Computed values

aluminium nitride (AlN), Ge_Al center in a sheet, 1 in every 16 substituted | SCAN (remark: doubtful: the k-mesh, or the interpolation on it, may be too coarse) | vacuum work function: 2.4 eV
sodium hyperoxide (NaO2), thin (010)-oriented layer, ~8 Å thick, outermost O replaced by N | r²SCAN | vacuum work function: 4.2 eV
Fe2CoNi(110) (P4/mmm, no. 123), 6.1 Å slab | AM05 (remark: doubtful: the cell's symmetry or starting geometry may have kept it from a lower structure) | vacuum work function: 4.6 eV
fcc metallic silver(001), 4.1 Å slab | GGA-PBEsol | vacuum work function: 4.7 eV; vs measured: work function = 4.64 eV (fcc, single crystal, (001) face)
Ni2GeSi (P21/m), (010) surface, 8.4 Å film | GGA-PBEsol | vacuum work function: 4.7 eV
ThCr2Si2-type BaPd2As2(100), 6.7 Å slab | GGA-PBEsol | vacuum work function: 3.8 eV
NbTe4 (P4/mcc), (110) surface, 9.2 Å film | HSE (remark: doubtful: the step to a band edge, which was taken from another method's bands, may not hold here) | vacuum work function: 4.0 eV
CsCl-type MgRh(110), 13.1 Å slab | GGA-PBEsol | vacuum work function: 4.3 eV
C1b NiMnSb(110), 8.2 Å slab | GGA-PBEsol | vacuum work function: 4.4 eV
SrMn2As2 (P-3m1), (11-20) surface, 7.9 Å film | r²SCAN (remark: not the ground state; doubtful) | vacuum work function: 3.4 eV
ReSTe(001) (F-43m, no. 216), 5.0 Å slab | GGA-PBEsol | vacuum work function: 4.8 eV
LuOs2Si2(100) (I4/mmm, no. 139), 8.2 Å slab | GGA-PBE | vacuum work function: 4.6 eV
fcc elemental ruthenium(001), 7.5 Å slab | r²SCAN | vacuum work function: 4.9 eV; vs measured: Ru (P63/mmc): work function = 5.44 eV (single crystal, (001) face)
hcp Au (P63/mmc), (0001) surface, 17.0 Å film | GGA-PBEsol (remark: doubtful: the k-mesh, or the interpolation on it, may be too coarse) | vacuum work function: 5.3 eV; vs measured: Au (Fm-3m): work function = 5.1 eV (photoelectric)
tantalum(IV) carbide (TaC) (F-43m, no. 216), (110) facet, 10.2 Å slab | LDA | vacuum work function: 4.3 eV; vs measured: TaC (Fm-3m): work function = 4.38 eV
elemental iron (Fe) (Fm-3m, no. 225), (111) facet, 9.8 Å slab | GGA-PBE (remark: doubtful) | vacuum work function: 5.2 eV; vs measured: Fe (bcc, Im-3m): work function = 4.81 eV (single crystal, (111) face, photoemission)
Li, (110) film, about 10 Å thick, with Na for the outermost Li | GGA-PBE | vacuum work function: 3.1 eV
TaRhTe4 (Pmn2_1, no. 31), isolated sheet, 2-layer slab | GGA-PBE | vacuum work function: 4.4 eV
Fe2SeTe(11-20) (P-6m2, no. 187), 8.0 Å slab | GGA-PBE | vacuum work function: 4.9 eV
LiNiP(100) (P4/nmm, no. 129), 7.5 Å slab | GGA-PBE | vacuum work function: 4.3 eV
iron monoboride (FeB), thin (001)-oriented layer, ~8 Å thick, outermost Fe replaced by Mn | GGA-PBEsol | vacuum work function: 4.7 eV
W2MoSi6(001) (Immm, no. 71), 14.5 Å slab | r²SCAN | vacuum work function: 5.0 eV
WSTe (R3m, no. 160), isolated sheet, 4-layer slab | vdW-DF (remark: doubtful) | vacuum work function: 3.1 eV
D03-ordered triiron aluminide(110), 6.1 Å slab | LDA | vacuum work function: 5.0 eV